Computed values

LiSbSe2 (space group C2/c)
functional: r2SCAN+rVV10
formation energy: -0.72 eV per atom

AgCdZnGaS4 (space group I-4)
functional: r2SCAN+rVV10
formation energy: -0.75 eV per atom

Ca3Mg7Pd4 (space group C2/m)
functional: r2SCAN+rVV10
formation energy: -0.46 eV per atom

Li2BaAu3 (space group Cmcm)
functional: r2SCAN+rVV10
formation energy: -0.59 eV per atom

monoclinic double perovskite Sr2GdTaO6
functional: DFT-r2SCAN
formation energy: -3.42 eV per atom

Ag24NiSb7O32 (space group C2)
functional: DFT-r2SCAN
formation energy: -0.72 eV per atom

CdInPS (space group R3m)
functional: HSE06+D3
formation energy: -0.51 eV per atom

CdSO4 (space group Cmcm)
functional: DFT-r2SCAN
formation energy: -1.53 eV per atom
measured: CdSO4 (Pmn21): formation enthalpy -933.2 kJ/mol, or -1.612 eV/atom (powder, standard thermochemical table)

Ag32Zr7SiSe32 (space group I-42m)
functional: HSEsol
formation energy: -0.54 eV per atom

Sc3Ni6Pb5 (space group Immm)
functional: DFT-r2SCAN
formation energy: -0.17 eV per atom

NdMn4Si2 (space group Cmmm)
functional: DFT-r2SCAN
formation energy: -0.42 eV per atom

PtSc6S4 (space group Cmcm)
functional: DFT-r2SCAN
formation energy: -1.82 eV per atom

Sc4Pd3Cu (space group P4/mmm)
functional: DFT-r2SCAN
formation energy: -0.75 eV per atom

RuTe8S7O32 (space group P1)
functional: DFT-r2SCAN
formation energy: -1.02 eV per atom

Sc3MoN4 (space group C2/m)
functional: DFT-r2SCAN
formation energy: -1.77 eV per atom

Cu2GeTe3 (space group Imm2)
functional: r2SCAN+rVV10
formation energy: -0.10 eV per atom
measured: Cu2GeTe3 (phase not stated): formation enthalpy -92 kJ/mol (298 K, EMF)